## RbAlSi (P-6m2)
DFT (r2SCAN) results
calculated minimum direct band gap: 0.881 eV

## LiCu2SbS4 (I-42m)
WC results
remark: doubtful: the gap is so narrow that the bands may be crossed or inverted
calculated minimum direct band gap: 0.120 eV

## PbSiO<sub>3</sub> (Pm-3m), -1.5% isotropic strain within the (001) plane
hybrid DFT (HSE06) results
calculated minimum direct band gap: 4.014 eV

## MgZnO<sub>2</sub> (Pmc2<sub>1</sub>)
Hartree-Fock results
calculated minimum direct band gap: 12.39 eV
observed: MgZnO2 (alloy, P63mc): band gap = 4.5 eV (film)

## MgCd4S2Te3 (R3m)
TASK results
calculated minimum direct band gap: 1.388 eV

## NaLaIn2Br6 (R3)
DD-RSH-CAM results
calculated minimum direct band gap: 5.228 eV

## RbKZrF<sub>6</sub> (P312)
TASK results
calculated minimum direct band gap: 8.835 eV

## NbLuS4 (C2/c, monoclinic)
hybrid DFT (HSE06) results
calculated minimum direct band gap: 1.147 eV

## Sr<sub>2</sub>GaTaO<sub>6</sub> (I4/m)
PBE0 results
calculated minimum direct band gap: 6.462 eV

## AlInN2 (Pmn21)
hybrid DFT (HSE06) results
calculated minimum direct band gap: 2.207 eV
observed: Al0.5In0.5N (alloy, wurtzite, P63mc): optical gap = 2.56 eV (film, sputtered on sapphire, degenerate n-type 10^20-10^21 cm-3, Burstein-Moss shifted)

## Ba2InO3Br (P4/nmm), +2% biaxial strain in the (001) plane, other dimensions held
SOGGA11-X results
calculated minimum direct band gap: 5.437 eV

## Hf<sub>2</sub>N<sub>2</sub>S (Immm), ε = -3.6% along [010], all other strain components zero
DFT-PBEsol results
calculated minimum direct band gap: 2.181 eV